First-principles data

- monoclinic Al2B3N4P in Cm: rev-vdW-DF2 hole effective mass (harmonic mean over directions) 0.406 m0
- orthorhombic RuIr2TaO8 in Cmm2: LAK electronic density of states near the Fermi level (within about 0.4 eV) 0.266 states/eV per atom, spin polarization around the Fermi energy 12.34 %, largest atomic spin magnetic moment 1.142 μ_B
- alpha-Li3Sb, at 1.5 GPa: HSE06@PBE theoretical smallest direct gap 2.523 eV; vs experiment: Li3Sb (Fm-3m): smallest direct gap = 3.1 eV (film, optical)
- MgFe2O4 in I41/amd: SevenNet-0 (machine-learned potential) (remark: doubtful) volume 11.2 Å^3/atom; vs experiment: MgFe2O4 (P4122): volume = 9.98 Å³/atom (diffraction)
- rhombohedral SnCu in R-3m: PBEsol electronic density of states near the Fermi level (within about 0.2 eV) 0.353 states/eV per atom
- orthorhombic Ru5Pt in Pmmn: WC electronic density of states near the Fermi level (within about 0.4 eV) 0.954 states/eV per atom
- orthorhombic Nb2CN in Pmmm, +1.5% uniaxial strain along [010]: PBE maximum distance from C to its first-shell neighbors 2.237 Å, average transverse strain -0.379 %
- cubic YAl2 in Fd-3m, +1.5% biaxial strain in the (001) plane, other dimensions held: PBEsol electronic density of states near the Fermi level (within about 0.2 eV) 0.596 states/eV per atom, E_strain 5.539 meV per atom, avg. in-plane stress (+ = tension) 3.042 GPa
- orthorhombic WReO6 in Pmma: rev-vdW-DF2 (remark: doubtful) electronic density of states near the Fermi level (within about 0.4 eV) 0.220 states/eV per atom
- CdTe: PBEsol arithmetic mean of the Voigt and Reuss shear moduli 14.09 GPa, E_VRH 37.99 GPa, C11 53.09 GPa, C12 36.02 GPa, C44 19.71 GPa; vs experiment: shear modulus = 13.9 GPa (polycrystal), Young's modulus = 37 GPa (zincblende), C11 = 53.5 GPa (cubic), C12 = 37.4 GPa (zinc blende, 298 K), C44 = 19.94 GPa (zincblende, 298 K)
- antiperovskite Co4N, on the lattice of Mn4N: PBEsol electronic density of states near the Fermi level (within about 0.2 eV) 1.339 states/eV per atom, spin polarization around the Fermi energy -79.99 %, arithmetic mean of the Voigt and Reuss shear moduli 105.9 GPa, E_VRH 275.9 GPa, C11 430.2 GPa, C12 135.9 GPa
- SnCdSeTe in P4/mmm: SCAN theoretical bandgap 0.00 eV
- vacancy-ordered double perovskite Cs2PtCl6: HSE06@PBE theoretical bandgap 3.41 eV; vs experiment: optical gap = 2.16 eV (powder)
- monoclinic Cu6SnMoS8 in Pm, -0.5% biaxial strain in the (001) plane: PBEsol maximum distance from Sn to its first-shell neighbors 2.424 Å, out-of-plane strain normal to (001) 0.584 %
- tetragonal BiLiOS in P4/nmm: LDA C13 48.68 GPa, C33 95.53 GPa, C44 40.11 GPa, Poisson's ratio (Voigt–Reuss–Hill average) 0.269
- monoclinic Li2H2OSe in Pm: MACE-MPA-0 (machine-learned potential) (remark: doubtful: it includes the strain energy of another functional's geometry) formation energy per atom -1.04 eV atom⁻¹